First-principles data

zinc-blende CdTe, uniaxial strain ε = +1% along [001]
functional: PBEsol+D3(BJ)
energy relative to the unstrained cell: 0.132 meV/atom
uniaxial stress, positive in tension: 0.228 GPa

YGa2AlN4 (I-4), on the lattice of ScGa2AlN4
functional: r2SCAN+rVV10
theoretical smallest direct gap: 3.326 eV

hexagonal close-packed Ru
functional: HSE06
remark: without LO-TO splitting
highest zone-center phonon: 261 cm-1

alpha-PbO2-type MgF2
functional: GW (G₀W₀@r2SCAN)
theoretical band gap: 12.1 eV
experiment: MgF2 (P42/mnm): band gap 12.4 eV (reflectance)

RhSc2Mg3 (No. 123)
functional: MACE-MPA-0 (machine-learned potential)
volume: 21 Å³/atom

Sr2RuZnO6 (I4/m)
functional: MACE-MPA-0 (machine-learned potential)
remark: without LO-TO splitting
highest zone-center phonon: 690 cm-1

Ga6RhSr (No. 123)
functional: PBEsol
resistivity at 300 K: 20 μΩ cm

AlB2P2As (No. 119)
functional: PBEsol
remark: doubtful
electron effective mass: 0.38 m_e

Zr2Se (No. 63)
functional: LDA
density of states within about 0.4 eV of the Fermi level: 0.625 states/eV per atom

GaInAg2Ti2 (No. 187)
functional: PBEsol
lowest optical phonon at the zone centre (negative if imaginary): 50.94 cm⁻¹
resistivity from phonons at 300 K (in the basal plane): 108.9 μΩ cm
resistivity from phonons at 300 K (along c): 19.27 μΩ cm
electron-phonon coupling constant λ: 0.474
electrons' mean free path at 300 K: 2.739 nm

In2Pt3W (No. 123), fixed WNi3In2 cell
functional: HSE06
remark: without LO-TO splitting
highest zone-center phonon: 241 cm-1

K2S (Fm-3m), +3% uniaxial strain along [111]
functional: WC
theoretical band gap: 2.4 eV

Ge4S7O (P1)
functional: r²SCAN
mean electronic relative permittivity: 5.220
long-wavelength refractive index (mean over directions): 2.285

CdN6 (No. 5), pressure: 10 GPa
functional: DD-r2SCANH
theoretical smallest direct gap: 3.542 eV

CrC4 (No. 128)
functional: r²SCAN
density of states within about 0.4 eV of the Fermi level: 0.305 states/eV per atom
spin polarisation near the Fermi level: 47.91 %
highest zone-centre vibration of the computed cell: 1459 cm⁻¹
largest spin moment on one atom: 2.818 μB

AlGaSrS4 (No. 125)
functional: BLYP
theoretical band gap: 2.4 eV